Calculated properties

Formula, Space group, Case, Theory, Remark, Result, observed
SrMnCoAs2, F222, -, DFT (PBEsol), -, D_calc 6.552 g/cm³; average nearest-neighbor distance 2.498 Å; length of lattice vector a 5.481 Å; unit cell dimension b 5.488 Å; cell length c 11.84 Å; average distance from the Co site to its 4 nearest neighbors 2.317 Å, -
Na2H2SSe, "Pm, no. 6", -, DFT (r2SCAN), -, D_calc 2.417 g/cm³; average nearest-neighbor distance 1.830 Å; length of lattice vector a 4.012 Å; unit cell dimension b 4.550 Å; cell length c 6.080 Å; interaxial angle β in the conventional cell 100.1 deg, -
ScCu2CrN, "P4/mmm, no. 123", -, DFT (PBEsol), -, D_calc 6.427 g/cm³; average nearest-neighbor distance 2.118 Å; length of lattice vector a 4.024 Å; cell length c 3.799 Å; average distance from the Cu site to its 2 nearest neighbors 2.012 Å, -
HfYNO2, "I2_12_12_1, no. 24", -, hybrid DFT (HSE06), -, D_calc 8.064 g/cm³; average nearest-neighbor distance 2.127 Å; length of lattice vector a 5.618 Å; unit cell dimension b 5.741 Å; cell length c 8.003 Å; average distance from the Y site to its 5 nearest neighbors 2.326 Å, -
Ta2CaO6, "P4/mmm, no. 123", -, DFT (PBEsol), -, D_calc 6.844 g/cm³; average nearest-neighbor distance 2.035 Å; length of lattice vector a 3.913 Å; cell length c 7.890 Å; average distance from the Ca site to its 12 nearest neighbors 2.687 Å, -
YZrZn2, P4/mmm, -, DFT (r2SCAN), -, D_calc 6.357 g/cm³; average nearest-neighbor distance 2.932 Å; length of lattice vector a 3.426 Å; cell length c 6.920 Å; average distance from the Y site to its 8 nearest neighbors 3.075 Å, -
MoZr5Si4, "P4/m, no. 83", -, DFT (r2SCAN), -, D_calc 6.160 g/cm³; average nearest-neighbor distance 2.604 Å; length of lattice vector a 6.915 Å; cell length c 3.745 Å; average distance from the Mo site to its 4 nearest neighbors 2.718 Å, -
GaAlIn2S4, "I-42m, no. 121", -, DFT (r2SCAN), -, D_calc 4.034 g/cm³; average nearest-neighbor distance 2.462 Å; length of lattice vector a 7.876 Å; cell length c 6.033 Å; average distance from the S site to its 2 nearest neighbors 2.286 Å, -
A15 PbV3, "Pm-3n, no. 223", -, DFT (r2SCAN), -, D_calc 9.617 g/cm³; average nearest-neighbor distance 2.569 Å; length of lattice vector a 4.991 Å; average distance from the Pb site to its 12 nearest neighbors 2.790 Å, a = 4.937 Å (diffraction)
Zn2CaPCl3, "Pm, no. 6", -, DFT (r2SCAN), -, D_calc 2.946 g/cm³; average nearest-neighbor distance 2.408 Å; length of lattice vector a 6.119 Å; unit cell dimension b 4.146 Å; cell length c 6.847 Å; interaxial angle β in the conventional cell 90.33 deg, -
Ge5Sn3C6, "Cm, no. 8", -, DFT (r2SCAN), -, D_calc 5.757 g/cm³; average nearest-neighbor distance 1.909 Å; unit cell dimension b 3.283 Å; cell length c 4.859 Å; Sn-site bond distance averaged over the first neighbor shell 2.282 Å, -
ZrHf2Te4SSe, "Cm, no. 8", -, r2SCAN+D3(BJ), -, D_calc 6.857 g/cm³; average nearest-neighbor distance 2.711 Å; length of lattice vector a 14.88 Å; unit cell dimension b 3.860 Å; cell length c 9.476 Å; interaxial angle β in the conventional cell 107.9 deg, -
V3WS6Te2, "P3m1, no. 156", -, r2SCAN+rVV10, -, D_calc 5.532 g/cm³; average nearest-neighbor distance 2.431 Å; length of lattice vector a 3.278 Å; cell length c 25.29 Å; average distance from the V site to its 6 nearest neighbors 2.426 Å, -
ZnCd4S2Se3, Imm2, -, DFT (r2SCAN), -, D_calc 5.188 g/cm³; average nearest-neighbor distance 2.540 Å; length of lattice vector a 4.170 Å; unit cell dimension b 4.193 Å; cell length c 29.88 Å; average distance from the Zn site to its 4 nearest neighbors 2.438 Å, -
Pt4Ni6LiAu, I4/mmm, -, DFT (PBEsol), -, D_calc 14.55 g/cm³; average nearest-neighbor distance 2.594 Å; length of lattice vector a 3.753 Å; cell length c 21.65 Å; average distance from the Ni site to its 12 nearest neighbors 2.620 Å, -
A15 Mo3Sn, Pm-3n, -3% biaxial strain in the (001) plane, DFT (r2SCAN), -, D_calc 10.64 g/cm³; average nearest-neighbor distance 2.566 Å; shortest Mo–neighbor distance in the first coordination shell 2.448 Å; largest Mo–ligand distance in the first coordination shell 3.141 Å; relative change in the (001) interplanar spacing 2.091 %, -
NiZrHfSi3, "Amm2, no. 38", -, DFT (r2SCAN), -, D_calc 7.029 g/cm³; average nearest-neighbor distance 2.536 Å; length of lattice vector a 3.667 Å; unit cell dimension b 3.716 Å; cell length c 14.31 Å; average distance from the Zr site to its 10 nearest neighbors 2.769 Å, -
GaIn3Au2Ti2, "Fmmm, no. 69", -, DFT (r2SCAN), -, D_calc 10.21 g/cm³; average nearest-neighbor distance 2.923 Å; length of lattice vector a 8.103 Å; unit cell dimension b 8.427 Å; cell length c 8.614 Å; avg. distance from In to its 12 NNs 2.964 Å, -
Y2PdGa, Amm2, -, DFT (r2SCAN), -, D_calc 6.363 g/cm³; average nearest-neighbor distance 2.894 Å; length of lattice vector a 4.457 Å; unit cell dimension b 3.772 Å; cell length c 10.99 Å; average distance from the Ga site to its 9 nearest neighbors 2.973 Å, -
Sm6IrO12, R-3, -, DFT (PBEsol), doubtful, D_calc 8.163 g/cm³; average nearest-neighbor distance 2.127 Å; length of lattice vector a 9.833 Å; cell length c 9.376 Å; average distance from the Sm site to its 7 nearest neighbors 2.350 Å, -
MnGa2O4, I-4, -, hybrid DFT (HSE06), -, D_calc 4.485 g/cm³; average nearest-neighbor distance 1.875 Å; length of lattice vector a 4.746 Å; cell length c 8.493 Å; avg. distance from O to its 3 NNs 1.921 Å, -
AlCuScLi, "F-43m, no. 216", -, DFT (r2SCAN), -, D_calc 3.934 g/cm³; average nearest-neighbor distance 2.693 Å; length of lattice vector a 6.218 Å; average distance from the Cu site to its 8 nearest neighbors 2.693 Å, -
SnSi3, "R-3m, no. 166", -, DFT (r2SCAN), -, D_calc 3.580 g/cm³; average nearest-neighbor distance 2.416 Å; length of lattice vector a 4.045 Å; cell length c 39.85 Å; average distance from the Sn site to its 4 nearest neighbors 2.549 Å, -
Hg5Se4Te, R-3m, -, DFT (r2SCAN), -, D_calc 9.790 g/cm³; average nearest-neighbor distance 2.876 Å; length of lattice vector a 4.094 Å; cell length c 50.70 Å; average distance from the Hg site to its 6 nearest neighbors 2.907 Å, -